{"formula": "BN (boron nitride)", "sg": "Fmm2", "xc": "r²SCAN+rVV10", "remark": "doubtful", "unit cell dimension b [Å]": 6.587}
{"formula": "SnRu3Sc2", "sg": "Cmmm", "xc": "DFT-r2SCAN", "total EPC strength λ": 0.245, "mean free path le of conduction electrons at room temperature [nm]": 11.63}
{"formula": "ordered Sc0.75Ga0.25N", "sg": "Pmmn", "case": "fixed Sc3InN4 cell", "xc": "DFT-HSE06", "calculated E_gap [eV]": 1.55}
{"formula": "Ca2SrAs2", "sg": "P-3m1", "case": "-2.4% equibiaxial strain in (0001)", "xc": "PET-OMat-S (machine-learned potential)", "strain energy [meV per atom]": 7.574, "mean biaxial stress (tension positive) [GPa]": -1.698}
{"formula": "AlPt2Ta", "sg": "P4/mmm", "xc": "HISS", "elastic constant C44 [GPa]": 144.7}
{"formula": "CuAgF6", "sg": "R-3", "case": "+2.4% equibiaxial strain in (11-20), other strain components zero", "xc": "TASK", "magnetic moment [Bohr magnetons per atom]": 0.00}
{"formula": "α-Bi2SeO5", "case": "+1.5% equibiaxial strain in (001)", "xc": "rVV10", "average volume per atom [Å³ per atom]": 16.8, "experiment": "unstrained Bi2SeO5 (Aem2): volume = 15.91 Å³/atom (293 K, diffraction)"}
{"formula": "Zn2CdSe3", "sg": "P3m1", "xc": "EV93", "calculated Eg^dir [eV]": 1.468}
{"formula": "Mg2Ge (dimagnesium germanide)", "sg": "P4/nmm", "xc": "DFT-r2SCAN", "remark": "without LO-TO splitting", "maximum zone-center phonon frequency (no LO-TO splitting) [cm^-1]": 317}
{"formula": "Ag3BiS4", "sg": "I-42m", "xc": "DFT-HSE06", "average volume per atom [Å³ per atom]": 25.3}
{"formula": "Sc4CdC2S", "sg": "P-6m2", "xc": "DFT-PBEsol", "density of states within about 0.2 eV of the Fermi energy [states/eV per atom]": 0.619, "shear modulus (VRH average) [GPa]": 39.65, "E_VRH [GPa]": 104.2, "elastic constant C11 [GPa]": 200.3, "elastic constant C12 [GPa]": 61.64, "elastic constant C13 [GPa]": 39.90}
{"formula": "Al3Zn3Ag2", "sg": "R32", "xc": "PET-OMAD-S (machine-learned potential)", "bulk modulus K [GPa]": 93}
{"formula": "Al6N2P3As", "sg": "P3m1", "xc": "DFT-PBEsol", "bulk modulus K [GPa]": 99}
{"formula": "rhombohedral lanthanum aluminium oxide", "case": "+1.6% equibiaxial strain in (10-10)", "xc": "PET-MAD-S 1.6 (machine-learned potential)", "strain energy [meV per atom]": 6.226, "mean biaxial stress (tension positive) [GPa]": 5.783}
{"formula": "In2Zn2MgO6", "sg": "R3m", "case": "-2% equibiaxial strain in (11-20)", "xc": "MACE-MPA-0 (machine-learned potential)", "strain energy [meV per atom]": 5.327, "mean biaxial stress (tension positive) [GPa]": -3.166}
{"formula": "ScAsO3", "sg": "R3m", "xc": "DFT (LDA)", "hole effective mass mh* harmonically averaged over directions [m_e]": 1.754, "shear modulus (VRH average) [GPa]": 33.10, "E_VRH [GPa]": 89.29, "elastic constant C11 [GPa]": 196.7, "elastic constant C12 [GPa]": 117.6}